Calculated properties

crystal  symmetry  case  functional  remark  result  experiment
ordered Ge0.25Sn0.75O2  P2/m, No. 10  -  HSE06@PBE  -  calculated maximum gap around the Fermi energy 2.744 eV; calculated E_LUMO − E_HOMO 2.744 eV  -
ordered Cd0.25Hg0.25Zn0.5S  P3m1, No. 156  -  GGA-PBEsol  -  compression modulus 67 GPa  -
ScGaN2  Pmc21  (010) surface, 11.8 Å film  GGA-PBEsol  -  IP 3.87 eV  -
GaSe  -  Vac_Se⁰ in a sheet, supercell of 36 atoms at an in-plane biaxial strain of -0.8%  GGA-PBEsol  -  thickness d from the bottommost to the topmost atom 5.126 Å; average outward displacement of the defect's nearest neighbors -0.299 Å; max. displacement of host atoms 0.361 Å  -
ordered Sn0.25Si0.5Ge0.25  P3m1, No. 156  -  PW91  doubtful: it includes the strain energy of another functional's geometry  mixing energy relative to SnGe3 and SnSi3 in the P3m1 structure 20.44 meV/atom  -
Hg2ZnSSe2  Cm, No. 8  (010) slab, 8.5 Å slab  SevenNet-l3i5 (machine-learned potential)  -  E_surf 0.18 J m-2  -
NiFe  C2/m, No. 12  (001) slab, 4.3 Å slab  vdW-DF-C09  -  magnetization M 1.79 μB/atom  -
BaHfAl4  F-43m, No. 216  Ta_Hf, 1/4 substitution  AM05  doubtful: it includes the strain energy of another functional's geometry  energy of substitution 1.40 eV  -
wurtzite InN  P63mc  (11-20) surface, 5.3 Å film  GGA-PBEsol  -  electron affinity χ 4.87 eV  InN (P63mc): electron affinity = 5.8 eV (approximate)
In3NPAs  P3m1  (11-20) surface, 6.0 Å film  MACE-MPA-0 (machine-learned potential)  -  E_surf 0.45 J m-2  -
FeCo3  Pm-3m  (111) surface, 4.0 Å film  PET-OMat-S (machine-learned potential)  -  E_surf 2.14 J m-2  -
In2NP  R3m, No. 160  Vac_P⁰, 28-atom simulation cell, with respect to the elemental phases  GGA-PBEsol  -  energy of formation 0.30 eV  -
CdZnSe2  P3m1  (11-20) surface, 8.4 Å film  Stillinger-Weber (force field)  -  E_surf 0.83 J m-2  -
Hg2ZnSeTe2  I-4m2, No. 119  (100) slab, 9.0 Å slab  GGA-PBE  -  calculated energy gap 0.67 eV  -
Mg2LaNi  Cmcm, No. 63  (001) slab, 8.2 Å slab  GGA-PBEsol  -  E_surf 1.04 J m-2  -
ordered Sb2S1.5Te1.5  -  Vac_Te⁰ (site 2 of 3) in a sheet, 20-atom simulation cell, with respect to the elemental phases  GGA-PBE  -  energy of formation 1.25 eV  -
B1 AgCl  -  Hg_Ag, 6.25% Hg doping  GFN1-xTB (tight binding)  doubtful  calculated maximum gap around the Fermi energy 1.743 eV  undoped AgCl (Fm-3m): band gap = 3.0 eV
ordered Sn0.5Ge0.25Si0.25O2  Cmm2, No. 35  (100) slab, 9.6 Å slab  GGA-PBEsol  -  calculated direct band gap 0.985 eV  -
Ga3Al2Sb5  Imm2  (100) surface, 8.7 Å film  GGA-PBEsol  -  IP 4.67 eV  -
Pb2SeTe  P-1  neutral Pb vacancy (next to 2 Se and 4 Te), 24-atom cell  GGA-PBEsol  -  average outward displacement of the defect's nearest neighbors -0.025 Å; max. displacement of host atoms 0.226 Å  -
WN  P6_3/mmc, No. 194  -  r²SCAN+rVV10  -  DOS near EF (about ±0.4 eV) 0.307 states/eV per atom  -
Si6Ge3CSn2  P1  neutral C-on-Ge antisite (next to 1 C), 36-atom cell, from the pure elements  GGA-PBEsol  -  energy of formation 2.56 eV  -
AuCuSn2  P-6m2, No. 187  Pb_Sn (next to 6 Au), 1/16 substitution  PBE+D3(BJ)  doubtful  DOS near EF (about ±0.4 eV) 0.313 states/eV per atom  -
HfS2  I-42d, No. 122  -  PBE0@PBE  -  calculated direct band gap 4.398 eV  -